optB88-vdW predicts that the potassium strontium lanthanum oxide K2Sr3La2O7 (space group Immm, #71) (-1.2% axial strain in the [100] direction) has an average volume per atom of 18.5 Å³ per atom. DFT (PBEsol) gives the zirconium tin sulfide ZrSnS4 (space group Pc, #7) an average volume per atom of 20.4 Å³ per atom. PET-OMat-S (machine-learned potential) gives NiAs-type MoN (+3% axial strain in the [11-20] direction) an average volume per atom of 10.2 Å³ per atom. Experiment gives unstrained MoN (P63mc) a volume of 10.01 Å³/atom (diffraction). PET-OMAD-S (machine-learned potential) gives AuCu2AsSe3S (space group Cm) (-3% uniaxial strain along [001]) an average volume per atom of 21.3 Å³ per atom. DFT (PBE) gives ordered Hf0.375Ti0.625N (space group P4mm, #99) an average volume per atom of 10.5 Å³ per atom. PET-MAD-S 1.6 (machine-learned potential) gives ordered BaCl0.4Br1.6 (space group P4/n, #85) an average volume per atom of 35.5 Å³ per atom. MACE-MPA-0 (machine-learned potential) gives Pb3PSb (space group P3m1, #156) (at p = 2 GPa) an average volume per atom of 29.7 Å³ per atom. Stillinger-Weber (force field) gives ordered Cd0.5Hg0.5S0.5Se0.5 (space group R3m, #160) ((0001) plane strained biaxially by -1%) an average volume per atom of 26.0 Å³ per atom.